Calculated properties

## C$_{16}$H$_{10}$F$_{10}$KNO (P$\bar{1}$, triclinic)
r²SCAN+rVV10 results
atomic volume: 10.8 Å³/atom

## Ca$_{3}$Sr$_{4}$Ba (P4/nmm, tetragonal)
r2SCAN results
atomic volume: 52.2 Å³/atom

## AuSc$_{2}$Ge$_{2}$ (P4/mbm, tetragonal)
r2SCAN results
atomic volume: 18.5 Å³/atom

## CoMnTa$_{4}$ (I422, tetragonal)
r2SCAN results
atomic volume: 15.8 Å³/atom

## Au$_{2}$Cs$_{2}$Si (C2/c, monoclinic)
r2SCAN results
atomic volume: 34.8 Å³/atom

## FrCmTe$_{2}$ (P6$_{3}$/mmc, hexagonal)
r²SCAN+rVV10 results
atomic volume: 41.0 Å³/atom

## InZr3Te6 (P21/m)
r²SCAN+rVV10 results
atomic volume: 30.4 Å³/atom

## AlCu$_{7}$Y$_{2}$ (P$\bar{4}$m2, tetragonal)
r2SCAN results
atomic volume: 15.9 Å³/atom

## CrSrF$_{6}$ (R$\bar{3}$, rhombohedral)
r²SCAN+U results
atomic volume: 14.9 Å³/atom
lab value: CrSrF6 (R-3m): volume = 12.52 Å³/atom (diffraction)

## Pd$_{9}$CrMg$_{2}$ (P4/mmm, tetragonal)
r2SCAN results
atomic volume: 15.0 Å³/atom

## NiCu$_{2}$O$_{4}$ (Fdd2, orthorhombic)
r²SCAN+U results
atomic volume: 10.2 Å³/atom

## HfCrP (P-62m)
r2SCAN results
atomic volume: 14.8 Å³/atom

## AuNi$_{4}$Er (F$\bar{4}$3m, cubic)
r2SCAN results
atomic volume: 13.6 Å³/atom

## Zn$_{2}$IrZr$_{3}$ (P$\bar{3}$m1, trigonal)
r2SCAN results
atomic volume: 18.1 Å³/atom

## SnZn$_{3}$Pt$_{4}$La$_{2}$ (P$\bar{4}$m2, tetragonal)
r2SCAN results
atomic volume: 20.1 Å³/atom

## Co$_{3}$MnGe$_{2}$ (P$\bar{3}$m1, trigonal)
r2SCAN results
atomic volume: 11.7 Å³/atom

## Li$_{2}$C$_{2}$O$_{4}$ (P2$_{1}$/c, monoclinic)
r2SCAN results
atomic volume: 9.6 Å³/atom

## NpPaCoS$_{4}$ (P$\bar{1}$, triclinic)
r2SCAN results
atomic volume: 21.5 Å³/atom

## RhScPo (F$\bar{4}$3m, cubic)
r2SCAN results
atomic volume: 22.1 Å³/atom

## CoInZrS3 (Cmcm)
r2SCAN results
atomic volume: 21.0 Å³/atom

## YNaSiO$_{4}$ (Pnma, orthorhombic)
r2SCAN results
atomic volume: 13.1 Å³/atom
lab value: YNaSiO4 (Pna21): volume = 13.04 Å³/atom (diffraction)

## Au$_{3}$Ag$_{2}$F$_{6}$ (R$\bar{3}$c, rhombohedral)
r2SCAN results
atomic volume: 15.5 Å³/atom

## Nb$_{6}$CS$_{2}$ (P2$_{1}$/c, monoclinic)
r2SCAN results
atomic volume: 15.3 Å³/atom

## AlPtNiMn (I$\bar{4}$m2, tetragonal)
r2SCAN results
atomic volume: 13.4 Å³/atom